Formula	Symmetry	Case	Functional	Remark	Result	experimental value
gray tin (Sn)	-	-	LDA	-	polycrystalline Poisson's ratio ν (Hill average) 0.247; empirically estimated Vickers hardness 4.191 GPa; longitudinal acoustic velocity (polycrystalline average) 3.719 km/s; transverse wave speed c_T in a polycrystalline solid 2.154 km/s; θ_D from elastic constants 222.0 K	Debye temperature = 210 K (gray, calorimetric, low-temperature limit); Sn (I41/amd): longitudinal speed of sound = 3390 m/s (polycrystal), transverse speed of sound = 1594 m/s (293 K); Sn (body-centred tetragonal, I41/amd): Vickers hardness = 5.2 kgf/mm²; Sn (tetragonal, I41/amd): Poisson's ratio = 0.33 (298 K)
N4 Sn3	I-43d	-	rev-vdW-DF2	-	polycrystalline Poisson's ratio ν (Hill average) 0.287; empirically estimated Vickers hardness 7.091 GPa	N4 Sn3 (γ, spinel, Fd-3m): Vickers hardness = 11 GPa
Ga1 In3 P4	P-43m	-	PBEsol	-	polycrystalline Poisson's ratio ν (Hill average) 0.282; empirically estimated Vickers hardness 5.421 GPa; longitudinal acoustic velocity (polycrystalline average) 5.037 km/s; transverse wave speed c_T in a polycrystalline solid 2.776 km/s; θ_D from elastic constants 319.4 K	-
FeSi-type OsSi	P213	-	PW91	-	polycrystalline Poisson's ratio ν (Hill average) 0.324	-
cubic PbTiO3	Pm-3m	-	PBEsol	-	polycrystalline Poisson's ratio ν (Hill average) 0.278; longitudinal acoustic velocity (polycrystalline average) 6.211 km/s; transverse wave speed c_T in a polycrystalline solid 3.442 km/s; θ_D from elastic constants 497.8 K	PbTiO3 (phase not stated): Poisson's ratio = 0.2 (approximate, ceramic with PbTiO3 main phase); PbTiO3 (P4mm): Debye temperature = 337 K (polycrystal, calorimetric, specific heat)
Al2 Ba1	Fd-3m	keeping the CaAl2 lattice	PBEsol	-	polycrystalline Poisson's ratio ν (Hill average) 0.254; longitudinal acoustic velocity (polycrystalline average) 5.557 km/s; transverse wave speed c_T in a polycrystalline solid 3.193 km/s; θ_D from elastic constants 383.1 K	-
CrH2	Fm-3m	-	PBE	not the ground state	polycrystalline Poisson's ratio ν (Hill average) 0.252; longitudinal acoustic velocity (polycrystalline average) 7.631 km/s; transverse wave speed c_T in a polycrystalline solid 4.396 km/s; θ_D from elastic constants 810.2 K	-
Cs2NaBiF6	Fm-3m	-	optB88-vdW	-	polycrystalline Poisson's ratio ν (Hill average) 0.273; longitudinal acoustic velocity (polycrystalline average) 3.755 km/s; transverse wave speed c_T in a polycrystalline solid 2.097 km/s; θ_D from elastic constants 258.9 K	-